half-Heusler MnNiSb in F-43m | r2SCAN | volume per atom: 17.0 Å3/atom [measured: volume 17.29 Å³/atom (diffraction)]
orthorhombic strontium gallium sulfide in Fddd | PBE0 | volume per atom: 23.8 Å3/atom
θ-triiron carbide | RPBE | volume per atom: 9.7 Å3/atom [measured: volume 9.69 Å³/atom (280 K, diffraction)]
ilmenite iron titanium trioxide in R3̄ | PBEsol | volume per atom: 10.1 Å3/atom [measured: volume 10.53 Å³/atom (diffraction)]